Computed values

compound & symmetry & case & measured & theory & remark & result \\
\hline
Hf2Mo3VC6 & P3m1 & - & - & HSE06 hybrid DFT & - & formation energy -0.35 eV/atom \\
Ag2AuCu2 & Cm & - & - & PET-OMAD-S (machine-learned potential) & - & bulk modulus 139 GPa \\
RbKCdO2 & I4mm & - & - & DFT (PBEsol) & - & bulk modulus 30 GPa \\
Cu$_2$MgSnS$_4$ & I-4 & - & Cu2MgSnS4 (I-4): band gap 1.55 eV (film, optical absorption) & HSE06 hybrid DFT & - & calculated band gap 1.44 eV \\
La2RhAu & R3m & - & - & DFT (PBEsol) & - & formation energy -0.66 eV/atom \\
PbAl$_2$ZrO$_6$ & P-3m1 & - & - & DFT (PBEsol) & - & hole mass (harmonic mean over directions) 1.435 m_e \\
NaKSe & P4/nmm & - & - & rMS-RPBEl & - & mean electron effective mass 0.29 m_e \\
Cu3Sn4 & C2/m & +2.25% shear strain between [100] and [010] & - & DFT (PBEsol) & - & lowest optical phonon at the zone centre (negative if imaginary) 67.44 cm⁻¹ \\
CuAlTe2 & I-42d & -2.4% biaxial strain in the (001) plane & unstrained CuAlTe2 (I-42d): band gap 2.18 eV (single crystal, 80 K, absorption edge from transmission and reflection) & HSE06 hybrid DFT & - & calculated band gap 2.27 eV \\
RbNaZn2Sb2 & P-3m1 & - & - & PBEsol+D3 & doubtful: it relaxed to a cell whose proportions differ from the given one's by over 8% & calculated smallest direct gap 0.323 eV \\
YScIn$_2$N$_4$ & I4/mmm & at a pressure of 16 GPa & - & DFT (PBEsol) & - & lowest optical phonon at the zone centre (negative if imaginary) 123.3 cm⁻¹ \\
SrNi2F6 & P-31m & - & - & HSE06 hybrid DFT & - & largest spin moment on one atom 1.799 μB \\
Pb$_5$C$_4$Ge & I-4m2 & +1% equibiaxial strain in (001) & - & HSE06 hybrid DFT & - & calculated band gap 0.00 eV \\
BaMgAg$_2$V$_2$O$_8$ & P-3 & ε_[1-100] = +1.5%, uniaxial & - & DFT (PBEsol) & without LO-TO splitting & highest zone-center phonon frequency 868 cm-1 \\
SrBr$_3$ & P-1 & - & - & r2SCAN+SOC & - & volume 36.1 Å³/atom \\
MgTaIr2 & I4/mmm & - & - & vdW-DF-cx & - & density of states within about 0.2 eV of the Fermi level 0.249 states/eV per atom; mean Fermi velocity 7.346 10⁵ m/s \\